Sn2P2Se6 (P21/c, monoclinic), on the r2SCAN+rVV10 structure
functional: HSE06
theoretical band gap: 1.71 eV
experiment: band gap = 1.73 eV (single crystal)

cubic Mg2Ge, on the r2SCAN structure
functional: G0W0 from PBE
theoretical band gap: 0.68 eV
experiment: band gap = 0.57 eV (0 K, indirect)

MgAl2O4 spinel (Fd-3m, cubic), on the r2SCAN structure
functional: G0W0 from r2SCAN
theoretical band gap: 8.80 eV

BiCdO2Cl (P21/m, monoclinic), on the r2SCAN+rVV10 structure
functional: HSE06 with spin-orbit coupling
theoretical band gap: 4.06 eV

rhombohedral AgTaO3 (R3c, rhombohedral), on the r2SCAN structure
functional: G0W0 from r2SCAN, plus r2SCAN's shift by spin-orbit coupling
theoretical band gap: 3.59 eV

paratellurite (TeO2)
functional: HSE06, corrected for spin-orbit coupling
theoretical band gap: 4.06 eV
experiment: optical gap = 3.5 eV

defect chalcopyrite ZnGa2S4 (I-4, tetragonal)
functional: r2SCAN-L
theoretical band gap: 2.64 eV

Li2CdGeS4 (Pmn21, orthorhombic)
functional: HSE06
theoretical band gap: 3.47 eV
experiment: band gap = 3.15 eV

Cs2AgVS4 (Fddd, orthorhombic)
functional: optB86b-vdW
theoretical band gap: 1.40 eV

tetragonal PtS, on the r2SCAN structure
functional: G0W0 from PBE
theoretical band gap: 1.29 eV
experiment: optical gap = 0.8 eV (tetragonal, B17, polycrystal)

AgI (F-43m, cubic)
functional: HSEsol
theoretical band gap: 2.35 eV
experiment: band gap = 2.8 eV (zincblende)

α-Bi2O3, on the r2SCAN structure
functional: HSE06
theoretical band gap: 3.37 eV
experiment: band gap = 2.85 eV (α, monoclinic)

TbFeO3 (Pnma, orthorhombic)
functional: B3LYP
remark: 4f levels left out
theoretical band gap: 3.53 eV

orthopyroxene-type MnGeO3
functional: GGA-PBE
theoretical band gap: 0.38 eV

Ag7PbP3S12 (P21/c, monoclinic), on the r2SCAN structure
functional: r2SCANh
theoretical band gap: 2.63 eV
experiment: Ag7PbP3S12 (monoclinic): band gap = 2.09 eV

wurtz-stannite Cu2ZnSiS4, on the r2SCAN structure
functional: r2SCAN0
theoretical band gap: 3.63 eV
experiment: band gap = 3.25 eV (orthorhombic, wurtzite-derived)

chalcopyrite CuGaS2 (I-42d, tetragonal), on the r2SCAN structure
functional: an optimally tuned hybrid with spin-orbit coupling
theoretical band gap: 2.34 eV
experiment: band gap = 2.53 eV

CsGeB3O7 (Pna21), on the r2SCAN structure
functional: G0W0 from r2SCAN
theoretical band gap: 8.30 eV
experiment: band gap = 5.76 eV

cubic RbCaF3
functional: B3LYP
theoretical band gap: 8.71 eV
experiment: band gap = 10.9 eV

ZrGeTe4 (Cmc21)
functional: HSEsol
theoretical band gap: 0.71 eV
experiment: optical gap = 0.5 eV (roughly, an indirect gap, at room temperature, from a Tauc plot, on bulk flakes)

LaCuOS (P4/nmm, tetragonal), on the r2SCAN structure
functional: PBE0
theoretical band gap: 3.60 eV
experiment: band gap = 3.1 eV (298 K)

SrCrO4 (P21/c, monoclinic), on the r2SCAN structure
functional: HSE06
theoretical band gap: 4.28 eV
experiment: band gap = 2.44 eV (powder, UV-visible diffuse reflectance)

marcasite RuP2
functional: B3LYP
theoretical band gap: 1.44 eV
experiment: optical gap = 0.8 eV (300 K, direct)

rock-salt CaTe
functional: B3LYP
theoretical band gap: 2.95 eV
experiment: optical gap = 4.1 eV